First-principles data

Task: estimate the r2SCAN meta-GGA result for ScPtAl2 (#63).
Answer: formation energy -1.05 eV/atom

Q: What does r2SCAN meta-GGA give for TaNbCN (#160) (spin polarization neglected)?
A: The formation energy is -0.90 eV/atom.

Task: estimate the r2SCAN meta-GGA result for K2BaI4 (#227).
Answer: formation energy -1.77 eV/atom

Task: estimate the r²SCAN+rVV10 result for Ta11W3Pt2Se2 (P4mm).
Answer: formation energy -0.34 eV/atom

Task: estimate the r²SCAN+rVV10 result for KLuS2 (R-3m).
Answer: formation energy -2.17 eV/atom

Q: What does BEEF-vdW give for NiIn (#191)?
A: The formation energy is -0.16 eV/atom.
When NiIn (P6/mmm) is measured, the formation enthalpy is -47.3 kJ/mol, or -0.245 eV per atom (at 298 K).

Q: What does r²SCAN+D4 give for SiI2 (#148)?
A: The formation energy is -0.33 eV/atom.

Q: What does r²SCAN+U give for Mg3Ni2F12 (#146)?
A: The formation energy is -2.87 eV/atom.

Task: estimate the r²SCAN+rVV10 result for Mo3Te3Br (#148).
Answer: formation energy -0.38 eV/atom

Task: estimate the r2SCAN meta-GGA result for ScPdCuSi2 (#119).
Answer: formation energy -0.69 eV/atom

Task: estimate the r2SCAN meta-GGA result for Heusler ErPd2Sn.
Answer: formation energy -0.92 eV/atom

Q: What does r2SCAN meta-GGA give for NaMn2N3 (C2)?
A: The formation energy is -0.31 eV/atom.